Computed values

zinc-blende ZnO by PET-OMat-S (machine-learned potential) (remark: without LO-TO splitting) → top zone-centre optical mode 362 1/cm; vs experiment: ZnO (P63mc): highest zone-centre phonon 552 cm⁻¹ (the silent B1 mode, at 10 K, by inelastic neutron scattering, on a single crystal)